DFT results

compound	symmetry	case	functional	remark	result	experiment
Al3Co2Rh	P-3m1, no. 164	-	DFT-PBE	-	formation energy -0.72 eV/atom	-
sphalerite (SZn)	-	-	DFT-PBEsol	-	volume 19.2 Å³/atom	volume = 19.78 Å³/atom (diffraction)
Na2O	Fm-3m	at 10 GPa	DFT-PBEsol	without LO-TO splitting	highest zone-center phonon 376 cm-1	-
CuAu-type IrNb	-	-	DFT-PBEsol	-	density of states within about 0.2 eV of the Fermi level 0.804 states/eV per atom; mean Fermi velocity 6.226 10⁵ m/s; shear modulus (Hill average) 118.0 GPa; Young's modulus (Hill average) 310.6 GPa; elastic constant C11 474.4 GPa; elastic constant C12 147.3 GPa	Young's modulus = 268 GPa (L1_0)